## Ac1 As2 Li3 (P-3m1)
SevenNet-l3i5 (machine-learned potential) results
volume: 20.6 Å³/atom

## C1 Se2 (Pbcn)
r²SCAN+D3(BJ) results
volume: 29.7 Å³/atom

## Pb2 Sr1 Te3 (P-3m1)
PBEsol results
volume: 34.5 Å³/atom

## In1 N4 Sc2 Y1 (Cm)
PBEsol results
volume: 12.3 Å³/atom

## Hf3 Ni2 Pd1 (P4/mmm)
r2SCAN results
remark: doubtful
volume: 16.6 Å³/atom

## Al1 La2 Pd4 Pt2 (C2/m), ε_[001] = +3.6%, uniaxial
r2SCAN results
volume: 19.3 Å³/atom

## PbSnO3 (C2/m)
rev-vdW-DF2 results
volume: 15.7 Å³/atom
observed: PbSnO3 (Fd-3m): volume 15.39 Å³/atom (diffraction)

## O10 S1 Se1 Sn2 (C2), under 3 GPa pressure
PBEsol results
volume: 13.2 Å³/atom

## I6 Rb2 Ru1 (Fm-3m)
r2SCAN results
volume: 40.3 Å³/atom

## ordered In0.2Ga0.8P0.2Sb0.8 (I-4)
HSE06 results
volume: 28.0 Å³/atom

## In1 N1 (F-43m), under 15 GPa pressure
vdW-DF-C09 results
volume: 14.5 Å³/atom
observed: In1 N1 (P63mc) at ambient pressure: volume 15.39 Å³/atom (diffraction)

## Fe6 N1 O1 (R-3)
SevenNet-l3i5 (machine-learned potential) results
volume: 10.0 Å³/atom

## La1 O6 Ru1 Sr2 (P-1)
PBEsol results
volume: 14.5 Å³/atom

## S2 Se1 Y4 (R-3m)
rev-vdW-DF2 results
volume: 23.7 Å³/atom

## zinc-blende AlN, under 6 GPa pressure
LDA results
volume: 9.9 Å³/atom
observed: AlN (P63mc) at ambient pressure: volume 10.43 Å³/atom (diffraction)

## Ca4Ir2RhPtN4 (Fmmm)
r2SCAN results
volume: 16.7 Å³/atom

## ordered Ta0.5Nb0.5Mo6 (R-3), under biaxial strain of -0.75% in the (0001) plane
PBEsol results
volume: 15.5 Å³/atom

## Co6 Nb7 (R-3m)
PET-OMat-S (machine-learned potential) results
volume: 14.5 Å³/atom

## Sc1 Ta1 Zr6 (P-6m2)
r2SCAN results
volume: 22.7 Å³/atom

## Ba2 O6 Sc1 V1 (Fm-3m)
PBE+U results
volume: 13.4 Å³/atom

## Au1 Ba1 P1 (P-6m2)
LDA results
volume: 24.4 Å³/atom

## C2 Ta1 Ti3 Tl2 (P3m1), under 3 GPa pressure
r2SCAN results
volume: 15.1 Å³/atom

## C6H16B2Cl4N2 (P-1)
rVV10 results
volume: 9.7 Å³/atom

## Fe1 O6 Pb2 Zn1 (R3), ε_[0001] = +1.5%, uniaxial
PBEsol results
volume: 12.5 Å³/atom